First-principles data

1. GeO2 in C2/m: DFT-HSE06 cell volume per atom 21.9 Å³/atom [experimental value: GeO2 (P42/mnm): volume 9.26 Å³/atom (diffraction)]
2. Zr6GaSi in P-6m2: DFT-r2SCAN cell volume per atom 20.3 Å³/atom
3. CsNa2VO4 in I-42m: DFT-r2SCAN cell volume per atom 16.8 Å³/atom
4. monoclinic Ru₃ZrGe₂Si₂ in Pm: DFT-PBEsol cell volume per atom 14.6 Å³/atom
5. orthorhombic Cu₆AgNi in Pmm2, biaxial ε∥ = +1%, (010) plane: DFT-r2SCAN cell volume per atom 12.2 Å³/atom
6. rhombohedral C₄Cl₃CoO₄Ge in R3, 2 GPa: optB88-vdW (remark: doubtful: the cell isn't fully relaxed) cell volume per atom 16.9 Å³/atom
7. PdAu4Ag3 in I4/mmm, -1.2% biaxial strain in the (001) plane: DFT-HSE06 cell volume per atom 17.1 Å³/atom
8. rhombohedral ZnMgSe₂ in R3m, biaxial ε∥ = +2.4%, (101̄0) plane: DFT-HSE06 cell volume per atom 25.4 Å³/atom